In2SeS (P3m1) by PBE+D3(BJ) → lowest q = 0 optical phonon frequency ν_opt (minus sign if imaginary) 20.89 cm-1
Zr2As3PS12 (Pm), +2.25% shear strain between [001] and [010] by PBE0@PBE → calculated energy band gap 2.6 eV
Nb4N5 (I4/m, #87) by revTPSS → DOS within ~0.2 eV of EF 0.218 states/eV per atom
MoW3S2Se6 (Pm, #6), uniaxial strain ∥ [010]: +4.5%, transverse dimensions constant by GFN1-xTB (tight binding) → directionally averaged hole effective mass (harmonic mean) 0.700 m0, strain energy 17.99 meV atom⁻¹, uniaxial stress σ (positive in tension) 6.543 GPa
Be2Zn2STe3 (Cm) by PBEsol → unit-cell edge length a 13.11 angstrom, cell length b 4.013 angstrom, lattice constant c 6.974 angstrom, density 5.174 g cm⁻³, mean NN distance 2.329 angstrom, conventional unit cell angle β 99.50 deg
NbN (I41md, #109) by PET-OMAD-S (machine-learned potential) → volume per atom 11 Å^3/atom [measured: NbN (Fm-3m): volume = 10.47 Å³/atom (diffraction)]
SnMn6GeC2 (P4/mmm, #123), -4.5% biaxial strain in (001), no Poisson relaxation by PET-OMat-S (machine-learned potential) → strain energy 71.30 meV atom⁻¹, mean in-plane stress (negative in compression) -27.25 GPa
Ga2Pd2Sm (I4/mmm, #139), biaxially strained by -2% in the (110) plane by SevenNet-l3i5 (machine-learned potential) (remark: doubtful: it relaxed to a cell whose proportions differ from the given one's by over 8%) → strain energy 3.682 meV atom⁻¹, mean in-plane stress (negative in compression) -1.421 GPa